Simulation summary

| crystal | symmetry | case | method | remark | result | experiment |
|---|---|---|---|---|---|---|
| zirconium disulfide (ZrS2) | - | ultrathin sheet, same cell size and shape as ZrSe2 | PBEsol | - | electron affinity χ 5.20 eV | - |
| Zr5CP4 | R-3m, #166 | at a pressure of 6 GPa | PET-OMat-S (machine-learned potential) | - | volume 16.7 Å3/atom | - |
| Mg4Zn3O7 | R-3m, #166 | - | PBEsol | - | average electron effective mass 0.29 m_e | - |
| ReVS2Se2 | P-6m2, #187 | - | PBEsol | - | computed electronic band gap 0.00 eV | - |
| Mn3PtN | R-3m, #166 | - | PBEsol | - | mean density of states in a window of roughly ±0.4 eV centred on E_F 1.191 states/eV per atom; largest local magnetic moment (spin contribution) 2.170 μ_B | - |
| WMoRu5Ir | Amm2, #38 | +2.4% shear deformation between [100] and [001] | PET-OMat-S (machine-learned potential) | - | E_strained − E_unstrained 3.492 meV atom⁻¹; shear component of the stress tensor 3.276 GPa | - |
| TiNiGa | P-62m, #189 | - | PBEsol | - | computed electronic band gap 0.00 eV | - |
| Al2TaNbO8 | Immm, #71 | - | PBE | - | volume 10.6 Å3/atom | - |
| CoNiSi4 | P4/mmm, #123 | +2% uniaxial deformation along [001] | PBE | - | cell length a 3.777 Å; length of lattice vector c 5.493 Å; D_calc 4.873 g/cm³; average nearest-neighbor distance 2.325 Å; d_min(Si–first shell) 2.320 Å; longest Si bond length in the first coordination shell 2.800 Å | - |
| TaNbP2 | Pmm2, #25 | - | PBEsol | without LO-TO splitting | highest-frequency Γ mode without LO–TO splitting 394 cm⁻¹ | - |
| wurtzite indium arsenide | P6_3mc, #186 | +1% biaxial strain in (11-20), no Poisson relaxation | PBEsol | - | E_strained − E_unstrained 2.177 meV atom⁻¹; average in-plane normal stress (+ tensile, − compressive) 1.244 GPa | - |
| In3AlSbAs3 | Pmm2, #25 | - | PBE | - | volume 29.7 Å3/atom | - |
| W2SSe3 | P-6m2, #187 | - | PBE | - | computed direct gap E_g,dir 1.117 eV | - |
| Ag | Fm-3m | -1% uniaxial strain along [001] | revPBE+D3(BJ) | - | volume 16.6 Å3/atom | unstrained Ag (Fm-3m): volume = 17.05 Å³/atom (293 K, diffraction) |
| Cd5ZnSSe5 | Pm, #6 | - | Stillinger-Weber (force field) | - | volume 26.3 Å3/atom | - |
| Pb7GeO8 | Cm, #8 | ε_biax = +2% in the (001) plane | rev-vdW-DF2 | - | longest Ge bond length in the first coordination shell 1.946 Å; out-of-plane strain ε_⊥ for the (001) orientation -1.960 % | - |
| austenite (iron) | - | - | PBE | not the ground state | D_calc 8.678 g/cm³; average nearest-neighbor distance 2.472 Å; cell length a 3.496 Å; mean bond length between the Fe site and its 12 nearest neighbours 2.472 Å | density = 7.65 g/cm³ (γ, fcc, high-temperature phase), a = 3.656 Å (fcc, high-temperature phase) |
| GeZrO3 | I4/m, #87 | at a pressure of 1 GPa | rev-vdW-DF2 | doubtful | hole conductivity effective mass (directional harmonic mean) 1.787 m_e | - |
| VSe2 | P-3m1 | - | r2SCAN+rVV10 | - | total magnetic moment per atom 0.33 μB/atom | - |
| InAl3Sb2As2 | C2, #5 | - | PET-OMAD-S+D3(BJ) (machine-learned potential) | - | G_VRH 28.77 GPa; VRH Young's modulus 74.33 GPa; Poisson's ratio (Voigt–Reuss–Hill average) 0.292; empirically estimated Vickers hardness 4.345 GPa; longitudinal sound velocity v_l (polycrystalline) 4.577 km/s; polycrystalline transverse sound velocity 2.482 km/s | - |
| AuAgZn2 | Fm-3m | - | r2SCAN | - | lowest zone-centre optic mode frequency (negative when imaginary) 96.57 cm⁻¹ | - |
| AuAg2In | P3m1, #156 | - | PET-OMat-S (machine-learned potential) | - | G_VRH 14.05 GPa; VRH Young's modulus 39.43 GPa; elastic stiffness constant C11 70.03 GPa; elastic stiffness constant C12 56.49 GPa; elastic stiffness constant C13 73.18 GPa; elastic stiffness constant C33 126.7 GPa | - |
| MoSSe | P6_3mc, #186 | - | PBE+D3(BJ) | without LO-TO splitting | highest-frequency Γ mode without LO–TO splitting 438 cm⁻¹ | MoSSe (P3m1): highest zone-centre phonon = 442 cm⁻¹ (film, 1 layer, 10 K, Raman) |
| NbReB | Fmmm, #69 | +1.5% uniaxial deformation along [001] | PBE | - | longest Nb bond length in the first coordination shell 3.085 Å; avg. transverse strain ε_T -0.413 % | - |
| Pb4SSeTe2 | Pm | - | LDA | doubtful | hole conductivity effective mass (directional harmonic mean) 0.136 m_e | - |
| GaAl5As6 | Pmm2, #25 | +2% uniaxial deformation along [010] | LDA | - | computed electronic band gap 1.20 eV | - |
| Pb2HfTiO6 | P4mm | - | PBE | - | lowest zone-centre optic mode frequency (negative when imaginary) 42.49 cm⁻¹; ε_∞ (isotropic average) 6.265; directionally averaged long-wavelength refractive index 2.503; optical birefringence (extraordinary minus ordinary) -0.090 | - |
| HfSi3C4 | P3m1 | at 5 GPa | PBE | - | computed electronic band gap 0.88 eV | - |
| TiCuAl | I4mm, #107 | - | PBEsol | - | direction-averaged ρλ 12.49 10⁻¹⁶ Ω m²; resistivity–mean free path product in the basal plane 13.49 10⁻¹⁶ Ω m²; (ρλ)_c 10.87 10⁻¹⁶ Ω m²; Poisson's ratio (Voigt–Reuss–Hill average) 0.281; longitudinal sound velocity v_l (polycrystalline) 6.410 km/s; polycrystalline transverse sound velocity 3.535 km/s | - |
| Ba4FeNiO8 | Pc, #7 | ε_biax = +0.75% in the (001) plane | HSEsol | - | largest local magnetic moment (spin contribution) 2.955 μ_B | - |
| Ti8CN3 | P2/m, #10 | +1.5% uniaxial deformation along [010] | r2SCAN | - | mean density of states in a window of roughly ±0.4 eV centred on E_F 0.505 states/eV per atom; E_strained − E_unstrained 3.264 meV atom⁻¹; applied uniaxial stress (σ > 0 for tension) 5.690 GPa | - |
| Al2PSb | P-4m2, #115 | - | SevenNet-l3i5 (machine-learned potential) | - | G_VRH 29.63 GPa; VRH Young's modulus 76.66 GPa; elastic stiffness constant C11 102.6 GPa; elastic stiffness constant C12 35.25 GPa; elastic stiffness constant C13 47.48 GPa; elastic stiffness constant C33 91.32 GPa | - |